Calculated properties

## Co3Pt3Cu in Cm
DFT (PBEsol) results
lattice constant a: 8.680 Å
lattice constant b: 2.662 Å
lattice constant c: 7.770 Å
density: 15.32 g/cm³
mean distance to the nearest neighbour: 2.547 Å
β of the conventional cell: 94.68 °

## CrIr$_{3}$ in Pm$\bar{3}$m
DFT (r2SCAN) results
lattice constant a: 3.806 Å
density: 18.94 g/cm³
mean distance to the nearest neighbour: 2.691 Å
shortest distance from Ir to its first shell of neighbours: 2.691 Å
longest distance from Ir to its first shell of neighbours: 2.691 Å
lab value: a = 3.801 Å (α', ordered Cu3Au type)

## AuSe$_{2}$Br$_{6}$ in P$\bar{1}$, pressure: 1 GPa
r2SCAN+D3(BJ) results
lattice constant a: 4.132 Å
lattice constant b: 7.610 Å
lattice constant c: 8.713 Å
density: 5.297 g/cm³
mean distance to the nearest neighbour: 2.406 Å

## Cr$_{8}$Ru in I4/mmm
DFT (r2SCAN) results
lattice constant a: 8.549 Å
lattice constant c: 2.845 Å
density: 8.258 g/cm³
mean distance to the nearest neighbour: 2.411 Å
shortest distance from Ru to its first shell of neighbours: 2.529 Å
longest distance from Ru to its first shell of neighbours: 2.866 Å

## K2NiF4-type Ca2GeO4 in I4/mmm, -0.75% biaxial strain in the (001) plane
hybrid DFT (HSE06) results
lattice constant a: 3.706 Å
lattice constant c: 11.78 Å
density: 4.449 g/cm³
mean distance to the nearest neighbour: 1.985 Å
shortest distance from Ge to its first shell of neighbours: 1.853 Å
longest distance from Ge to its first shell of neighbours: 1.895 Å
lab value: unstrained Ca2GeO4 (K2NiF4 type, I4/mmm): a = 3.7, c = 11.88 Å (298 K, X-ray powder diffraction), density = 4.42 g/cm³ (298 K, X-ray density, X-ray powder diffraction)

## Nb$_{5}$WCo$_{4}$ in P4/mmm
DFT (r2SCAN) results
lattice constant a: 3.202 Å
lattice constant c: 14.25 Å
density: 10.05 g/cm³
mean distance to the nearest neighbour: 2.662 Å
shortest distance from W to its first shell of neighbours: 2.757 Å
longest distance from W to its first shell of neighbours: 3.202 Å

## C$_{6}$H$_{6}$F$_{8}$O$_{6}$ in C2/c, pressure: 1 GPa
rVV10 results
lattice constant a: 19.98 Å
lattice constant b: 5.071 Å
lattice constant c: 10.38 Å
density: 2.171 g/cm³
mean distance to the nearest neighbour: 1.240 Å
shortest distance from C to its first shell of neighbours: 1.254 Å
lab value: C6H6F8O6 (C2/c): a = 21.793, b = 5.254, c = 10.807 Å (single crystal, 293 K, single-crystal diffraction, on the paper's own axes)

## Co2Pt2Ni in Imm2, -2.25% biaxial strain in the (001) plane
DFT (PBEsol) results
lattice constant a: 2.574 Å
lattice constant b: 3.481 Å
lattice constant c: 13.66 Å
density: 15.38 g/cm³
mean distance to the nearest neighbour: 2.464 Å
shortest distance from Ni to its first shell of neighbours: 2.371 Å